formula	symmetry	system	functional	volume [Å³/atom]	measured
TaNiGa	#189	-	DFT-PBEsol	13.9	-
tantalum phosphide	#109	+0.8% uniaxial strain along [110]	DFT-r2SCAN	15.8	-
AgC₅N₆H₃	#14	+2.4% uniaxial strain along [001]	DFT-r2SCAN	10.8	unstrained AgC5N6H3 (P21/c): volume 10.72 Å³/atom (273 K, diffraction)
Nb2MoNi	Fm-3m	-	DFT-PBEsol	15.3	-